Calculated properties

[MACE-MPA-0+D3(BJ) (machine-learned potential)] BaSr2Pb3S6 (C2/m): incompressibility = 50 GPa
[GAM] HfMnCoGe (F-43m): longitudinal sound velocity vl (polycrystalline) = 5.542 km s⁻¹, isotropic aggregate VS = 3.243 km s⁻¹, Debye characteristic temperature from elastic data = 451.4 K
[PBEsol] TiMnRhGe (F-43m), (001) in-plane biaxial strain of +1.6%, no out-of-plane cell relaxation (remark: doubtful: the gap is so narrow that the bands may be crossed or inverted): computed E_gap = 0.1 eV
[PBEsol] LaNi2BiC (Cmcm) (remark: without LO-TO splitting): highest-frequency Γ mode without LO–TO splitting = 927 cm⁻¹
[r2SCAN] fluorite-type SrBr2: V/N = 34 Å³/atom; vs measured: SrBr2 (P4/n): volume 32.22 Å³/atom (diffraction)
[mBEEF] CoPdAu2In (P3m1) (remark: not the ground state): V/N = 18 Å³/atom
[WC] Ca3NiAl3Si2 (P-62m) (remark: doubtful: it includes the strain energy of another functional's geometry): E_f = -0.5 eV atom⁻¹
[SevenNet-l3i5+D3(BJ) (machine-learned potential)] CuTaO3 (R-3c): E_f = -2.0 eV atom⁻¹
[r2SCAN] RbK2LaCl6 (R3), uniaxially strained by +4.5% along [0001]: computed lowest direct bandgap = 5.278 eV
[PBEsol] Tl2BaSn2Te4 (C2/m): V/N = 35 Å³/atom
[r2SCAN+rVV10] BaRh2Si (R-3m): E_f = -0.6 eV atom⁻¹
[PBEsol] RbLaSeTe (R3m): Debye characteristic temperature from elastic data = 186.9 K
[rVV10] CS2 (R-3c), at 2 GPa: min. optical phonon freq. at Γ (imag. as negative) = 21.55 cm⁻¹
[HSE06] CuSe (C2/m): near-Fermi-level density of states (DOS, window half-width ≈ 0.4 eV) = 0.277 states/eV per atom
[MACE-MPA-0 (machine-learned potential)] Sc2HfNbGe2 (P-4m2), same cell size and shape as Sc2TiNbGe2 (remark: without LO-TO splitting): highest-frequency Γ mode without LO–TO splitting = 233 cm⁻¹
[rVV10] Sn4TiS4Se6 (P3m1) (remark: without LO-TO splitting): highest-frequency Γ mode without LO–TO splitting = 307 cm⁻¹
[PET-OMat-S+D3(BJ) (machine-learned potential)] Mo2WSe6 (Cm) (remark: without LO-TO splitting): highest-frequency Γ mode without LO–TO splitting = 335 cm⁻¹
[LDA] MoOCl4 (I4): computed E_gap = 1.2 eV
[HSE06] BaMgO2 (P4/nmm): computed lowest direct bandgap = 4.364 eV
[mTASK] C3Si2 (I4_1/amd): near-Fermi-level density of states (DOS, window half-width ≈ 0.2 eV) = 0.112 states/eV per atom
[PET-OMAD-S (machine-learned potential)] Sr3N2 (R-3c): directionally averaged lattice thermal conductivity κL at room temperature = 2.681 W/m·K, lattice thermal conductivity κ⊥ (normal to c) at room temperature = 2.498 W/m·K, κph ∥ c at room temperature = 3.048 W/m·K, average lattice thermal conductivity of the isotopically pure crystal at room temperature = 2.685 W/m·K
[rVV10] Pt3Se4TeS (Cm): E_f = -0.4 eV atom⁻¹
[PBEsol+DMFT] Co2B (I4/mcm): maximum PM-phase persistent d-shell moment = 0.463 Bohr magnetons, largest equal-time local magnetic moment of any d shell = 1.493 Bohr magnetons, ratio of the quasiparticle effective mass to the band mass = 1.777
[HSE06] h-BN-type MgO, biaxial ε∥ = -1.5%, (11-20) plane: computed lowest direct bandgap = 5.149 eV, strain energy Es = 3.274 meV/atom, avg. in-plane stress (+ = tension) = -3.023 GPa; vs measured: unstrained MgO (Fm-3m): band gap 8.0 eV (probably optical gap)